Computed values

According to DFT (r2SCAN), rhombohedral InAl<sub>4</sub>As<sub>4</sub>Sb (R3m) has a volume per atom of 25.2 Å3/atom.
According to DFT (PBEsol), rhombohedral La<sub>2</sub>PTe (R-3m) has a volume per atom of 29.5 Å3/atom.
At the r²SCAN+D3(BJ) level, cubic Ca<sub>2</sub>AlTaO<sub>6</sub> (Fm-3m) shows a volume per atom of 11.2 Å3/atom.
At the rSCAN level, L12 Ni3Ge (Pm-3m) shows a volume per atom of 11.0 Å3/atom.
According to hybrid DFT (HSE06), W2IrCo (P4/mmm) has a volume per atom of 13.8 Å3/atom.
At the PET-OMAD-S (machine-learned potential) level, rhombohedral In<sub>3</sub>AlP<sub>3</sub>Sb (R3m) shows a volume per atom of 26.1 Å3/atom.
At the DFT (r2SCAN) level, trigonal InGa<sub>2</sub>AlSb<sub>4</sub> (P3m1) shows a volume per atom of 30.5 Å3/atom.
At the DFT (r2SCAN) level, orthorhombic CoGe (Pnma) (under biaxial strain of -1% in the (010) plane) shows a volume per atom of 12.8 Å3/atom.
At the DFT (PBEsol) level, SnSi2Ge3 (Cm) shows a volume per atom of 23.5 Å3/atom.
According to DFT (PBEsol), In3NP2 (P3m1) has a volume per atom of 21.9 Å3/atom.
According to DFT (PBEsol), rhombohedral LiFeF<sub>6</sub> (R-3) has a volume per atom of 11.9 Å3/atom.
According to DFT-LDA, cubic Zr<sub>3</sub>SiC (Pm-3m) has a volume per atom of 16.9 Å3/atom.
According to PET-OMat-S (machine-learned potential), tetragonal Bi<sub>2</sub>O<sub>2</sub>Se (I4/mmm) (under biaxial strain of +2% in the (100) plane) has a volume per atom of 19.6 Å3/atom. In experiments on unstrained Bi2O2Se (I4/mmm), the volume is 18.49 Å³/atom (diffraction).
According to MS-PBEl, monoclinic Si<sub>2</sub>SnGe (Cc) (+2% [001] uniaxial strain) has a volume per atom of 24.4 Å3/atom.
At the DFT (r2SCAN) level, trigonal ZnSe (P3m1) (under biaxial strain of +3% in the (0001) plane) shows a volume per atom of 23.7 Å3/atom. Measurements on unstrained ZnSe (F-43m) find a volume of 22.55 Å³/atom (diffraction).
At the SevenNet-0 (machine-learned potential) level, monoclinic W<sub>3</sub>SiGe<sub>5</sub> (C2) shows a volume per atom of 15.1 Å3/atom.